Simulation summary

Compound, Space group, Case, Theory, Remark, Result, measured
Nb3B2, P4/mbm, -, WC, -, D(E) averaged from about 0.2 eV below to about 0.2 eV above E_F 0.266 states/eV per atom, -
Ba5Hg, C2/m, -, r²SCAN, -, B_0 11 GPa, -
ZnWO4, P2/c, -, r²SCAN, -, mean atomic volume 11.0 Å3/atom, "volume 11.07 Å³/atom (293 K, diffraction)"
MoVS2Se2, P-6m2, -, LDA, doubtful: it includes the strain energy of another functional's geometry, formation energy -0.88 eV/atom, -
urea (CH4N2O), P-421m, at 4 GPa, r2SCAN+D3(BJ), -, mean atomic volume 7.6 Å3/atom, "CH4N2O (P-421m) at ambient pressure: volume 9.07 Å³/atom (12 K, diffraction)"
Al3BNP3, Cm, -, PET-MAD-S 1.6 (machine-learned potential), -, G_H 65.60 GPa; E_VRH 162.1 GPa; Poisson's ratio (Hill) 0.236; longitudinal sound velocity v_l (polycrystalline) 8.465 km s⁻¹; polycrystalline transverse sound velocity 4.979 km s⁻¹; elastic-constant Debye temperature T_D 657.7 K, -
copper aluminum sulfide, Pmn21, -, GGA-PBEsol, -, mean atomic volume 18.2 Å3/atom, CuAlS2 (I-42d): volume 18.38 Å³/atom (diffraction)
Pb3SSeTe, Imm2, -, r²SCAN, -, formation energy -0.60 eV/atom, -